Simulation summary

At the DFT (PBEsol) level, NbZrSi2O8 in No. 119 shows a lattice constant a of 6.593 Å, a lattice constant c of 5.924 Å, a density of 4.749 g/cm³, a mean distance to the nearest neighbour of 1.714 Å, a shortest distance from Zr to its first shell of neighbours of 2.137 Å and a longest distance from Zr to its first shell of neighbours of 2.239 Å. Experiment gives unstrained MoN (hexagonal) a density of 9.2 g/cm³ (298 K). According to DFT (PBE), MoN in No. 194 (biaxial ε_∥ = -1.5%, (0001) plane) has a lattice constant a of 2.815 Å, a lattice constant c of 11.49 Å, a density of 9.264 g/cm³, a mean distance to the nearest neighbour of 2.153 Å, a shortest distance from Mo to its first shell of neighbours of 2.136 Å and a longest distance from Mo to its first shell of neighbours of 2.202 Å. At the r2SCAN meta-GGA level, Ti2VTa2C5 in No. 166 (biaxial ε_∥ = -0.75%, (0001) plane) shows a lattice constant a of 3.059 Å, a lattice constant c of 37.72 Å, a density of 9.264 g/cm³, a mean distance to the nearest neighbour of 2.160 Å, a shortest distance from C to its first shell of neighbours of 2.117 Å and a longest distance from C to its first shell of neighbours of 2.201 Å. At the DFT (PBE) level, Ta2WN3 in No. 174 shows a lattice constant a of 5.198 Å, a lattice constant c of 2.918 Å, a density of 14.29 g/cm³, a mean distance to the nearest neighbour of 2.082 Å, a shortest distance from N to its first shell of neighbours of 2.040 Å and a longest distance from N to its first shell of neighbours of 2.174 Å. At the DFT (PBE) level, Li2SrHfGe2 in No. 189 (-2.4% axial strain in the [11-20] direction) shows a lattice constant a of 6.904 Å, a lattice constant c of 8.939 Å, a density of 5.821 g/cm³, a mean distance to the nearest neighbour of 2.748 Å, a shortest distance from Li to its first shell of neighbours of 2.628 Å and a longest distance from Li to its first shell of neighbours of 2.850 Å. According to r2SCAN meta-GGA, ordered Hg0.25Zn0.75S in No. 6 (biaxial ε_∥ = +2%, (010) plane) has a lattice constant a of 6.537 Å, a lattice constant b of 3.810 Å, a lattice constant c of 6.913 Å, a density of 5.064 g/cm³, a mean distance to the nearest neighbour of 2.376 Å and a shortest distance from Zn to its first shell of neighbours of 2.321 Å. As measured, CoGe (C2/m) has a = 11.65, b = 3.807, c = 4.945 Å (on the paper's own axes). As measured, unstrained CoGe (Ni3Sn4 type, C2/m) has a density of 8.24 g/cm³ (pycnometric). At the DFT (PBE) level, monoclinic CoGe (biaxial ε_∥ = +4.5%, (001) plane) shows a lattice constant a of 12.26 Å, a lattice constant b of 3.931 Å, a lattice constant c of 4.820 Å, a density of 7.649 g/cm³, a mean distance to the nearest neighbour of 2.412 Å and a shortest distance from Ge to its first shell of neighbours of 2.396 Å. According to DFT-LDA, In2AlSb3 in P3m1 (+2% uniaxial strain along [11-20]) has a lattice constant a of 4.467 Å, a lattice constant c of 10.87 Å, a density of 5.425 g/cm³, a mean distance to the nearest neighbour of 2.707 Å, a shortest distance from In to its first shell of neighbours of 2.759 Å and a longest distance from In to its first shell of neighbours of 2.788 Å. Experimentally, unstrained HfSe2 (C6, P-3m1) has a = 3.733, c = 6.146 Å. Experimentally, unstrained HfSe2 (P-3m1) has a density of 7.46 g/cm³. At the PBE+D3(BJ) level, CdI2-type HfSe2 (+1.6% axial strain in the [11-20] direction) shows a lattice constant a of 3.719 Å, a lattice constant c of 6.065 Å, a density of 7.617 g/cm³, a mean distance to the nearest neighbour of 2.663 Å, a shortest distance from Hf to its first shell of neighbours of 2.663 Å and a longest distance from Hf to its first shell of neighbours of 2.675 Å. At the DFT (PBEsol) level, Mg2Zn5O7 in Cm shows a lattice constant a of 13.96 Å, a lattice constant b of 3.238 Å, a lattice constant c of 7.891 Å, a density of 4.882 g/cm³, a mean distance to the nearest neighbour of 1.970 Å and a β of the conventional cell of 111.6 °. At the r2SCAN meta-GGA level, ordered Ge0.75Sn0.25O2 in No. 12 shows a lattice constant a of 8.954 Å, a lattice constant b of 5.940 Å, a lattice constant c of 4.515 Å, a density of 6.426 g/cm³, a mean distance to the nearest neighbour of 1.903 Å and a β of the conventional cell of 90.81 °. At the DFT (PBE) level, Cu3In2AlO6 in No. 12 (+3% axial strain in the [001] direction) shows a lattice constant a of 14.72 Å, a lattice constant b of 3.163 Å, a lattice constant c of 7.020 Å, a density of 5.818 g/cm³, a mean distance to the nearest neighbour of 1.931 Å and a shortest distance from In to its first shell of neighbours of 2.183 Å. According to PBE+U, Cd3CoMn8O16 in No. 21 has a lattice constant a of 8.299 Å, a lattice constant b of 8.393 Å and a lattice constant c of 9.838 Å. According to PBE+D3(BJ), BiVS4 in No. 187 (+1.2% axial strain in the [1-100] direction) has a lattice constant a of 3.443 Å, a lattice constant c of 11.78 Å, a density of 5.364 g/cm³, a mean distance to the nearest neighbour of 2.567 Å, a shortest distance from S to its first shell of neighbours of 2.421 Å and a longest distance from S to its first shell of neighbours of 2.717 Å. Measurements on ZrOS (phase not stated) find a density of 4.87 g/cm³. According to PBE+D3(BJ), ZrOS in No. 115 has a lattice constant a of 3.715 Å, a lattice constant c of 8.331 Å, a density of 4.022 g/cm³ and a mean distance to the nearest neighbour of 2.205 Å. According to DFT-LDA, ordered Sn0.125Si0.375Ge0.5 in No. 215 has a lattice constant a of 5.641 Å, a density of 4.565 g/cm³ and a mean distance to the nearest neighbour of 2.427 Å. According to DFT (PBE), Bi2FeAlO6 in No. 146 (+2% axial strain in the [0001] direction) has a lattice constant a of 5.529 Å, a lattice constant c of 14.13 Å, a density of 7.943 g/cm³, a mean distance to the nearest neighbour of 2.000 Å, a shortest distance from Fe to its first shell of neighbours of 1.951 Å and a longest distance from Fe to its first shell of neighbours of 2.231 Å. According to r2SCAN meta-GGA, SrPbHf2O6 in No. 123 has a lattice constant a of 4.124 Å, a lattice constant c of 8.252 Å, a density of 8.848 g/cm³ and a mean distance to the nearest neighbour of 2.229 Å. According to DFT-LDA, ordered NiSi0.25Ge0.75 in No. 31 has a lattice constant a of 3.365 Å, a lattice constant b of 10.49 Å, a lattice constant c of 5.637 Å, a density of 8.024 g/cm³, a mean distance to the nearest neighbour of 2.286 Å and a shortest distance from Ni to its first shell of neighbours of 2.240 Å. When NiN6H12O4 (C2/m) is measured, a = 10.628, b = 6.887, c = 5.974 Å (single crystal, 295 K, single-crystal X-ray diffraction, on the paper's own axes). When unstrained NiN6H12O4 (trans, monoclinic, C2/m) is measured, the density is 1.82 g/cm³ (295 K). According to r²SCAN+rVV10, NiN6H12O4 in No. 12 (+2.4% axial strain in the [010] direction) has a lattice constant a of 10.38 Å, a lattice constant b of 6.741 Å, a lattice constant c of 5.750 Å, a density of 1.989 g/cm³, a mean distance to the nearest neighbour of 1.128 Å and a shortest distance from H to its first shell of neighbours of 1.020 Å. According to PBE+U, Ba3MnSb2O9 in No. 15 has a lattice constant a of 5.981 Å, a lattice constant b of 10.34 Å, a lattice constant c of 14.80 Å and a β of the conventional cell of 91.60 °. At the DFT (PBEsol) level, Ag2Ge2O3 in No. 166 (at 4.5 gigapascals) shows a lattice constant a of 5.488 Å, a lattice constant c of 10.91 Å, a density of 7.156 g/cm³, a mean distance to the nearest neighbour of 2.060 Å, a shortest distance from Ag to its first shell of neighbours of 2.412 Å and a longest distance from Ag to its first shell of neighbours of 2.744 Å. According to DFT (PBEsol), GaNbC2 in No. 186 (biaxial ε_∥ = -1.5%, (11-20) plane) has a lattice constant a of 3.429 Å, a lattice constant c of 10.13 Å, a density of 5.925 g/cm³, a mean distance to the nearest neighbour of 2.017 Å, a shortest distance from Ga to its first shell of neighbours of 2.047 Å and a longest distance from Ga to its first shell of neighbours of 2.110 Å. At the DFT (PBE) level, ordered Sr0.5Ca0.5O in No. 166 (+2.4% axial strain in the [0001] direction) shows a lattice constant a of 3.526 Å, a lattice constant c of 17.82 Å, a density of 4.146 g/cm³, a mean distance to the nearest neighbour of 2.497 Å, a shortest distance from Ca to its first shell of neighbours of 2.473 Å and a longest distance from Ca to its first shell of neighbours of 2.473 Å. At the DFT (PBEsol) level, Ba2TiTaO6 in No. 123 (at 12 gigapascals) shows a lattice constant a of 3.955 Å, a lattice constant c of 7.899 Å, a density of 8.057 g/cm³ and a mean distance to the nearest neighbour of 2.125 Å. According to PBE+U, NaCoTi2O6 in No. 99 has a lattice constant a of 5.458 Å and a lattice constant c of 4.552 Å. According to DFT (PBE), PtCo2As2 in No. 72 has a lattice constant a of 6.097 Å, a lattice constant b of 9.295 Å and a lattice constant c of 5.161 Å. According to DFT (PBEsol), Sn3Ge5 in P3m1 (-0.5% biaxial strain in the (0001) plane) has a lattice constant a of 4.219 Å, a lattice constant c of 13.95 Å, a density of 5.555 g/cm³, a mean distance to the nearest neighbour of 2.540 Å, a shortest distance from Ge to its first shell of neighbours of 2.457 Å and a longest distance from Ge to its first shell of neighbours of 2.629 Å. Measurements on Pb2MoO5 (C2/m) find a = 14.222, b = 5.785, c = 7.326 Å (single crystal, single-crystal X-ray diffraction, on the paper's own axes). Measurements on unstrained Pb2MoO5 (C2/m) find a density of 7.1 g/cm³ (single crystal). At the r2SCAN meta-GGA level, Pb2MoO5 in No. 12 (-1% axial strain in the [010] direction) shows a lattice constant a of 14.30 Å, a lattice constant b of 5.763 Å, a lattice constant c of 7.366 Å, a density of 7.038 g/cm³, a mean distance to the nearest neighbour of 1.974 Å and a shortest distance from O to its first shell of neighbours of 1.766 Å. At the rev-vdW-DF2 level, Sn2Ge2SeS2Te in Pm (+0.8% uniaxial strain along [001]) shows a lattice constant a of 4.640 Å, a lattice constant b of 3.988 Å, a lattice constant c of 11.25 Å, a density of 5.212 g/cm³, a mean distance to the nearest neighbour of 2.595 Å and a shortest distance from Te to its first shell of neighbours of 2.885 Å. At the r2SCAN meta-GGA level, TiTaC2 in No. 10 (-0.75% axial strain in the [001] direction) shows a lattice constant a of 5.401 Å, a lattice constant b of 3.123 Å, a lattice constant c of 7.573 Å, a density of 9.860 g/cm³, a mean distance to the nearest neighbour of 2.174 Å and a shortest distance from Ti to its first shell of neighbours of 2.160 Å. According to PBE+D3(BJ), AlTaSe4 in No. 187 (at 1.5 gigapascals) has a lattice constant a of 3.450 Å, a lattice constant c of 23.51 Å, a density of 7.179 g/cm³, a mean distance to the nearest neighbour of 2.564 Å, a shortest distance from Ta to its first shell of neighbours of 2.594 Å and a longest distance from Ta to its first shell of neighbours of 2.601 Å.